Simulation summary

ThRu2B2 in Fddd, (101) surface / r²SCAN / surface formation energy 2.11 J/m²
BaLa3Te4 (barium lanthanum telluride) in Cmmm / r2SCAN+rVV10 / formation enthalpy -1.88 eV per atom
Sr8MgMn3Ge8O4S24 in I-4 / HSE / calculated band gap in the presence of spin-orbit coupling 3.43 eV
intermetallic KAu2Bi4(001) surface in P42/mnm / r2SCAN+rVV10 / surface formation energy 0.49 J/m²
intermetallic NbAuAl2 in P4/mmm / r²SCAN / calculated electronic band gap 0.00 eV
Cd2GeSiP4 in I-4, interstitial P / r2SCAN, against HSE06's band edges / donor ionization energy ΔED from the conduction band edge 1.01 eV / acceptor transition level relative to the valence band maximum 1.46 eV / depth of the deepest CTL from the closest band edge 1.01 eV
Mg3Si2 (magnesium silicide) in P4/mbm / r²SCAN / cell volume per atom 19.0 Å^3/atom
zirconium (Zr) in Fm-3m / r²SCAN / cell volume per atom 23.3 Å^3/atom; vs experiment: Zr (Im-3m): volume = 23.72 Å³/atom (diffraction)
lithium gallium oxide (LiGaO2) in Pna21 / HSE / calculated smallest direct gap 5.09 eV; vs experiment: optical gap = 5.6 eV (at an unstated temperature, on a sample made by ion exchange)
Ca2RhSi2 (calcium rhodium silicide) in C2/m, (20-1) slab / r²SCAN / surface formation energy 0.64 J/m²
intermetallic MgZr2Cu in P4/mmm / r²SCAN / volumetric mass density 5.60 g/cm3 / energy above the convex hull of competing phases 103 meV per atom / cohesive energy per atom 4.25 eV per atom / electronic density of states at the Fermi level N(EF) 0.49 per eV per atom
AgMgInSe3 (silver magnesium indium selenide) in P-4 / HSE / calculated smallest direct gap 1.61 eV / calculated band gap in the presence of spin-orbit coupling 1.53 eV
Nd3WO6(BO3) in P63, ion: H, by: interstitial, directions: 3 / a learned potential (on structures that it relaxed and DFT didn't) / energy barrier for interstitial hydrogen migration in three dimensions from a machine-learned interatomic potential 0.984 eV
MgCd2Te2S in Cmc21 / r2SCAN+rVV10 / incompressibility 47 GPa
CdIn4Sb4S in R3m / HSE (remark: without spin-orbit coupling) / calculated electronic band gap 0.28 eV
InCr(BO3)2 in R-3 / r2SCAN+U+rVV10 (remark: the magnetic order is undecided) / largest atom-resolved magnetic moment 2.46 μB / saturation magnetisation μ_0M_s 0.37 T / energetic preference for ferromagnetism over the lowest-lying alternative ordering 0.0 meV per magnetic atom
Tb3GaO6 (terbium gallium oxide) in Cmc21 / HSE (remark: 4f levels left out) / calculated electronic band gap 5.35 eV
Ba17GaCr12S36 in P1 / HSE / calculated electronic band gap 1.25 eV
titanium triselenide (TiSe3) in P21/m / r2SCAN+D4 / exfoliation energy E_exf (dispersion term omitted) 5.7 meV/Å^2
AuInI4 in C2/c / r2SCAN+rVV10 / cell volume per atom 40.7 Å^3/atom
Ge3Si in P-4m2, temperature: 300, carriers: holes, doping: 19 / r²SCAN / hole mobility μh at 300 K along the second-highest-mobility axis (AMSET) 4695 cm2/V·s / Fröhlich scattering fraction for holes in the impurity-free crystal at 300 K 0.00 % / polar optical phonon scattering rate of holes in the pure crystal at 300 K 0 per ps / AMSET carrier mobility at a p-type doping level of 10¹⁹ cm⁻³ and T = 300 K 418 cm2/V·s / p-type conductivity at p = 10¹⁹ cm⁻³ and 300 K (AMSET) 670 S/cm / AMSET best-axis power factor S²σ at optimal hole doping at 300 K 52.3 μW/(cm K²)
Ni6SnSb in Pmm2 / r²SCAN / calculated electronic band gap 0.00 eV
C6H4SBr2 in P21/c / HSE / calculated smallest direct gap 3.42 eV / calculated band gap in the presence of spin-orbit coupling 3.42 eV
Tm2SnTe in I41/amd / r2SCAN+rVV10 / volumetric mass density 8.56 g/cm3 / energy above the convex hull of competing phases -8 meV per atom / electronic density of states at the Fermi level N(EF) 0.14 per eV per atom